Computed values

According to DFT (LDA), B₂NP (P3m1, #156) has a lattice parameter a of 2.858 Å, a lattice constant c of 4.828 Å, a calculated density of 3.237 g/cm3, an average nearest-neighbor distance of 1.679 Å and an average distance d_avg from P to the 4 nearest atoms of 1.867 Å. According to revPBE+D3(BJ), the rock-salt CsBr (001) surface (Fm-3m, #225) (10.8 Å thick film) has an ionization energy of 5.54 eV. Measurements on CsBr (Pm-3m) find an ionisation energy of 7.29 eV (photoelectric threshold). At the DFT-r2SCAN level, Sr (Fm-3m, #225) shows a mean atomic volume of 56.8 Å^3/atom. Experiment gives it a volume of 56.32 Å³/atom (diffraction). According to DFT-PBE, NaS (P31m, #157) has a lattice parameter a of 7.671 Å and a lattice constant c of 5.383 Å. According to DFT-HSE06, a 2D slab of HgTiO₂Cl₂ (remark: doubtful) has an ionization energy of 8.58 eV. According to HSE03, neutral V_O (next to 2 Hf) in HfZrO₄ (P-4m2, #115) (24-atom simulation cell) has a calculated max. energy gap near EF of 3.283 eV and a calculated energy gap between occupied and unoccupied states of 1.923 eV. According to DFT (LDA), neutral Ta_Mo (site 2 of 2) in TaMo₂ReS₈ (Pmm2, #25) (24 atoms per supercell, pure elements as reference) (remark: doubtful: it includes the strain energy of another functional's geometry) has an E_f of -0.54 eV. According to DFT-r2SCAN, HfTa2Si6 (C222) has a density of states within about 0.2 eV of the Fermi energy of 0.197 states/eV per atom. According to PBE0, AlNbO₄ (Pbcn, #60) has a calculated lowest direct bandgap of 5.103 eV. At the rSCAN level, neutral V_Li (site 1 of 2) in 9R Li (R-3m, #166) (48-atom simulation cell) shows a density of states within about 0.4 eV of the Fermi energy of 0.435 states/eV per atom. At the PET-MAD-S 1.6 (machine-learned potential) level, the (100) surface of ZrTiGeSi3 (C2) (8.7 Å film) shows a γ_surf of 1.47 J m-2. At the DFT-r2SCAN level, the antifluorite Li₂O (111) surface (8.0 Å thick film) shows an electron affinity (EA) of 0.74 eV. At the DFT-HSE06 level, the wurtzite HgS (11-20) surface (6.2 Å thick film) (remark: doubtful: the cells may differ in a second way, such as a distortion that only some of them made, so their differences needn't come from the stated change) shows an ionization energy of 6.45 eV. Measurements on HgS (phase not stated) find an ionisation energy of 5.9 eV (photoelectric threshold). According to PBE+D3(BJ), neutral V_Se (site 2 of 5) in Pt₄S₃Se₅ (P3m1, #156) (36-atom simulation cell) has a density of states within about 0.4 eV of the Fermi energy of 0.250 states/eV per atom. At the DFT-PBEsol level, Sc₃Ta₃Al₂N₂ (Amm2, #38) shows a density of states within about 0.4 eV of the Fermi energy of 0.558 states/eV per atom. At the PET-OMAD-S (machine-learned potential) level, As_Si in PdSi (P2₁3, #198) (1 out of 16) shows a substitution energy E_sub of 0.62 eV. At the PBE0@PBE level, the (110) surface plane of zircon (ZrSiO₄) (4.7 Å thick film) shows a calculated lowest direct bandgap of 6.614 eV. At the DFT-PBE level, a slab model of the (001) surface of AuSn₄ (~10 Å thick, outermost Sn replaced by Sb) shows an average nearest-neighbor distance of 2.840 Å, an out-of-plane distance between the outermost atoms of 8.741 Å and a minimum distance d_min from a substitution site to any atom in the rest of the slab of 2.758 Å. According to rev-vdW-DF2, a slab model of the (010) surface of NiTi (~10 Å thick, outermost Ni replaced by Pd) has a calculated band gap of 0.00 eV. According to DFT-PBEsol, the MnFe₆ (001) surface (C2/m, #12) (21.6 Å thick film) (remark: doubtful) has a γ_surf of 3.76 J m-2. According to DFT (LDA), HfSnCl₈ (P2, #3) (remark: doubtful: it includes the strain energy of another functional's geometry) has a mixing enthalpy with respect to P2/c HfCl₄ and P2/c SnCl₄ of 3.684 meV atom⁻¹. At the HSE03 level, CdMgSSe (P3m1) shows a calculated band gap of 2.59 eV. According to DFT (LDA), the (100) surface of Si5C2Ge3 (Imm2) (5.2 Å film) (remark: doubtful: it includes the strain energy of another functional's geometry) has a γ_surf of 1.34 J m-2. At the DFT-PBE level, a (100) film of Ca3Hg2 (about 8 Å thick, with Ag for the outermost Hg) (remark: doubtful) shows a density of states within about 0.2 eV of the Fermi energy of 0.800 states/eV per atom.